First-principles data

ordered Bi2S1.5Te1.5 (R3m), under uniaxial strain of +2% in the [1-100] direction by PBE+D3(BJ) (remark: doubtful: the gap is so narrow that the bands may be inverted) => m_e* 0.29 mₑ
MgGaAlSe4 (I-4) by DFT-r2SCAN => crystal density 4.045 g cm⁻³, mean distance to the closest neighbouring atom 2.429 angstrom, lattice parameter a 5.770 angstrom, unit-cell parameter c 10.78 angstrom, ⟨d_NN⟩ (Mg site, 4-fold coordination) 2.583 angstrom
famatinite (Cu3SbS4), biaxially strained by +2% in the (001) plane by DFT-r2SCAN => V/N 19.6 Å3/atom; vs expt.: unstrained Cu3SbS4 (I-42m): volume = 19.55 Å³/atom (diffraction)
GaAl6N7 (R3m) by PBE+D3 => m_e* 0.38 mₑ